Simulation summary

Formula & Space group & Method & Atomic volume [Å^3/atom] & lab value \\
\hline
1T-PtS$_2$ & P$\bar{3}$m1 & optB86b-vdW & 18.3 & volume 18.26 Å³/atom (diffraction) \\
TlHfO(AsO$_4$) & Pna2$_1$ & r²SCAN & 16.5 & - \\
CoBO$_3$ & R$\bar{3}$c & r2SCAN+U & 7.8 & - \\
BiTe & P$\bar{3}$m1 & r²SCAN & 36.3 & volume 33.89 Å³/atom (diffraction) \\
Al$_2$Si$_{34}$C$_{35}$O & Amm2 & HSEsol & 10.2 & - \\
Ni2Cu2Zn3Ge & R-3m & r2SCAN+rVV10 & 12.0 & - \\
Ag$_{16}$AuB$_{15}$O$_{32}$ & P1 & r2SCANh & 14.2 & - \\
Ca3In2N3 & I4/mmm & r²SCAN & 17.7 & - \\
Sr$_3$CrO$_5$ & P4/nmm & r2SCAN+U & 16.8 & - \\
Bi2Sn2O7 & Cc & r²SCAN & 14.1 & - \\
Y$_2$ScNi$_2$ & R$\bar{3}$ & r²SCAN & 21.0 & - \\
AcTiO3 & Pm-3m & r²SCAN & 12.7 & - \\
Sr$_3$Ir & Cmcm & rev-vdW-DF2 & 35.1 & - \\
Y$_8$In$_7$SbO$_{24}$ & P$\bar{1}$ & r2SCANh & 13.0 & - \\
ZrFe$_4$P$_{12}$ & Im$\bar{3}$ & r²SCAN & 13.5 & - \\
Na$_2$Mg$_2$Zr$_6$In$_2$N$_3$ & P$\bar{3}$m1 & r²SCAN & 19.9 & - \\
Ca$_4$Si$_3$B$_{21}$ & Cmmm & r²SCAN & 11.4 & - \\
Ba$_3$SnS$_5$ & I4/mcm & r²SCAN & 28.9 & - \\
Hg$_4$Te$_2$SeS & I$\bar{4}$2m & r2SCAN+rVV10 & 30.9 & - \\
MoSeS & P$\bar{3}$m1 & r2SCAN+rVV10 & 19.4 & - \\
Cu$_6$Mg$_4$TaAsO$_{12}$ & C2/m & r²SCAN & 11.4 & - \\
YCoSi & P4/nmm & r²SCAN & 17.3 & - \\
Rb$_2$Ti$_2$Nb$_5$O$_{10}$ & I4/mmm & r²SCAN & 14.1 & - \\
FeSi$_5$O$_{12}$ & P2 & r2SCAN+U & 13.2 & - \\